Simulation summary

PET-OMAD-S (machine-learned potential) gives HfNb$_{4}$ [#12] a lowest optical phonon at the zone centre (negative if imaginary) of 66.25 cm⁻¹.
WC gives TiNbNi$_{2}$Zn$_{2}$ [#164] a density of states within about 0.2 eV of the Fermi level of 0.475 states/eV per atom.
PET-OMat-S (machine-learned potential) gives Co$_{4}$CuSe$_{8}$ [#216] a lowest optical phonon at the zone centre (negative if imaginary) of 81.17 cm⁻¹.
r2SCAN gives ZnAl$_{2}$SnN$_{4}$ [#6] a theoretical smallest direct gap of 1.230 eV.
r²SCANh gives BaLaN [P4/nmm] a volume of 33 Å³ per atom.
MACE-MPA-0 (machine-learned potential) gives La3ScTi5Ga6 [F222] (remark: without LO-TO splitting) a highest zone-center phonon frequency of 190 cm⁻¹.
PBEsol predicts that NbCu2CoAl2 [Pmma] (+1% uniaxial strain along [010]) has a theoretical band gap of 0.0 eV.
WC gives ZrAgZn2 [Fm-3m] a volume of 16 Å³ per atom.
PBEsol predicts that orthorhombic Zn2AlNSe2 [Cmc21] has a bulk modulus of 94 GPa.
r²SCAN+rVV10 gives ScCoSiC [#26] a density of states within about 0.4 eV of the Fermi level of 0.532 states/eV per atom.
r²SCAN+D3(BJ) predicts that C8H18As2O4 [C2/m] (at 1 GPa) has a theoretical band gap of 4.5 eV.
MACE-MPA-0+D3(BJ) (machine-learned potential) gives C$_{22}$H$_{8}$NiO$_{6}$S$_{12}$ [#14] a volume of 15 Å³ per atom. Measurements on it find a volume of 14.38 Å³/atom (290 K, diffraction).
BEEF-vdW predicts that Co$_{2}$Ru$_{2}$NiAg [#38] (remark: doubtful: it includes the strain energy of another functional's geometry) has a formation energy of 0.4 eV per atom.
PBEsol gives MgPd$_{2}$Zn [#225] a volume of 14 Å³ per atom.
BEEF-vdW gives Sn$_{2}$TeSe$_{6}$ [#162] a volume of 30 Å³ per atom.
SevenNet-0 (machine-learned potential) predicts that V4Pt3Co [P4/mmm] has a formation energy of -0.4 eV per atom.
v2-sregTM gives Ga$_{3}$AlNAs$_{3}$ [#156] a density of states within about 0.2 eV of the Fermi level of 0.066 states/eV per atom.
MVS predicts that Cu$_{3}$AsSe$_{4}$ [#215] has a theoretical band gap of 0.0 eV. Experimentally, Cu3AsSe4 (I-42m) has a band gap of 0.88 eV (298 K).
PBE0 gives SrZrO3 [Pnma] a theoretical smallest direct gap of 6.126 eV.
PET-OMAD-S (machine-learned potential) gives ε-Cu$_{3}$Sn [#59] (-2.4% uniaxial strain parallel to [010]) a volume of 14 Å³ per atom. In experiments on unstrained Cu3Sn (Pmmn), the volume is 14.05 Å³/atom (diffraction).
TASK gives AuCuBi$_{2}$O$_{2}$Se$_{2}$ [#115] a hole mass (harmonic mean over directions) of 0.489 m_e.
r2SCAN predicts that Ti$_{2}$PdAg [#225] has a density of states within about 0.2 eV of the Fermi level of 1.009 states/eV per atom, a mean Fermi velocity of 2.948 10⁵ m/s, a spin polarisation near the Fermi level of 34.32 % and a largest spin moment on one atom of 0.845 μB.
PET-OMat-S (machine-learned potential) predicts that InMnOSe [P4/nmm] has a lowest optical phonon at the zone centre (negative if imaginary) of -79.45 cm⁻¹.
SevenNet-l3i5+D3(BJ) (machine-learned potential) gives ScO$_{2}$ [#12] (ε$_{biax}$ = -1.2% in the (001) plane) a volume of 10 Å³ per atom.